DFT results

Q: What does HSE06 give for NaPrTe2 (Fd-3m, #227) (remark: 4f levels left out)?
A: The computed direct band gap is 1.62 eV and the computed energy gap including spin-orbit interaction is 1.34 eV.

Task: estimate the HSE06 result for Cs3KLi2(PO4)2 (P2_1/m, #11).
Answer: computed direct band gap 5.82 eV

Q: What does HSE06 give for Ge7SbO15F (P1, #1)?
A: The computed direct band gap is 4.74 eV, the density is 3.56 g/cc and the formation energy with respect to competing phases is 47 meV per atom.

Task: estimate the HSE06 result for Li2LaGeN3 (C2/m, #12).
Answer: computed direct band gap 2.79 eV, computed energy gap including spin-orbit interaction 2.78 eV, density 4.29 g/cc and formation energy with respect to competing phases 109 meV per atom

Task: estimate the HSE06 result for BaNb2O6 (barium metaniobate) (P-31m, #162).
Answer: computed direct band gap 5.18 eV and computed energy gap including spin-orbit interaction 4.93 eV
As measured, BaNb2O6 (C2221) has a band gap of 3.77 eV (powder, diffuse reflectance).

Task: estimate the HSE06 result for VO (vanadium monoxide) (Pmmn, #59).
Answer: computed direct band gap 3.59 eV, density 5.64 g/cc and formation energy with respect to competing phases -39 meV per atom
As measured, VO (Fm-3m) has a density of 5.758 g/cm³.

Q: What does HSE06 give for In2(CN2)3 (Im-3, #204)?
A: The computed direct band gap is 3.82 eV and the computed energy gap including spin-orbit interaction is 3.81 eV.

Q: What does GGA-PBEsol give for Ca2MgMoO6 (P21/c)?
A: The computed direct band gap is 2.71 eV and the computed energy gap including spin-orbit interaction is 2.63 eV.

Task: estimate the HSE06 result for In6Al6SbAs11 (P222_1, #17).
Answer: computed direct band gap 1.36 eV and computed energy gap including spin-orbit interaction 1.21 eV

Task: estimate the HSE06 result for BaSb2Te4 (Pnma).
Answer: computed direct band gap 0.78 eV and computed energy gap including spin-orbit interaction 0.42 eV

Q: What does HSE06 give for CaGeSCl (P-3m1, #164)?
A: The computed direct band gap is 0.70 eV and the computed energy gap including spin-orbit interaction is 0.62 eV.

Q: What does HSE06 give for ScOF (scandium oxyfluoride) (P4_2/m, #84)?
A: The computed direct band gap is 6.74 eV.

Q: What does HSE06 give for LaBiO2I2 (P4mm, #99)?
A: The computed direct band gap is 2.76 eV.

Q: What does HSE06 give for Sr3PbSe4 (I-43m)?
A: The computed direct band gap is 3.40 eV and the computed energy gap including spin-orbit interaction is 2.63 eV.

Task: estimate the HSE06 result for Li8Sr3Ca3Si4N12 (P2, #3).
Answer: computed direct band gap 3.44 eV and computed energy gap including spin-orbit interaction 3.44 eV

Task: estimate the r2SCAN+rVV10 result for RbLiSn2 (I41/acd).
Answer: computed direct band gap 0.97 eV

Q: What does HSE06 give for MgFeSi2N4 (P21)?
A: The computed direct band gap is 3.69 eV.

Task: estimate the HSE06 result for Zn4PSeSCl (Pc, #7).
Answer: computed direct band gap 2.82 eV and computed energy gap including spin-orbit interaction 2.77 eV

Q: What does r2SCANh give for LaAs (lanthanum arsenide) (F-43m, #216)?
A: The computed direct band gap is 2.12 eV and the density is 4.52 g/cc.

Q: What does HSE06 give for ThP2O7 (thorium pyrophosphate) (Cmcm, #63)?
A: The computed direct band gap is 7.27 eV and the computed energy gap including spin-orbit interaction is 7.27 eV.

Q: What does HSE06 give for La3VO6 (Cmc2_1, #36)?
A: The computed direct band gap is 2.59 eV, the density is 5.88 g/cc and the formation energy with respect to competing phases is 55 meV per atom.

Q: What does HSE06 give for SrCa2GeI2 (C2/m, #12)?
A: The computed direct band gap is 1.31 eV.

Q: What does HSE06 give for Bi4Ge4O10(BO4)(AsO4) (P-1, #2)?
A: The computed direct band gap is 3.14 eV, the computed energy gap including spin-orbit interaction is 2.95 eV, the density is 6.05 g/cc and the formation energy with respect to competing phases is 57 meV per atom.

Task: estimate the HSE06 result for BeWO4 (F-43m).
Answer: computed direct band gap 6.72 eV, computed energy gap including spin-orbit interaction 6.37 eV, density 3.60 g/cc and formation energy with respect to competing phases -6 meV per atom

Q: What does HSE06 give for monoclinic molybdenum dioxide?
A: The computed direct band gap is 1.06 eV.

Q: What does HSE06 give for LiAl3As2S2 (Pmc2_1, #26)?
A: The computed direct band gap is 2.63 eV and the computed energy gap including spin-orbit interaction is 2.59 eV.

Task: estimate the HSE06 result for LiB6C (Amm2, #38).
Answer: computed direct band gap 2.45 eV

Q: What does HSE06 give for La2CrO6 (C2/c, #15)?
A: The computed direct band gap is 3.30 eV.
In experiments on it, the band gap is 2.39 eV (powder, diffuse reflectance absorption edge).

Q: What does r2SCAN+D4 give for CuGe10SbTe12 (P-3m1, #164)?
A: The computed direct band gap is 0.52 eV.

Q: What does r²SCAN give for Ca3SiO5 (I4/mcm)?
A: The computed direct band gap is 4.74 eV.

Task: estimate the HSE06 result for SrSmInSeS3 (Pnma, #62) (remark: 4f levels left out).
Answer: computed direct band gap 2.47 eV and computed energy gap including spin-orbit interaction 2.32 eV

Q: What does HSE06 give for MgZnAl2GeTe3 (Pmc21)?
A: The computed direct band gap is 1.97 eV, the density is 4.30 g/cc and the formation energy with respect to competing phases is 20 meV per atom.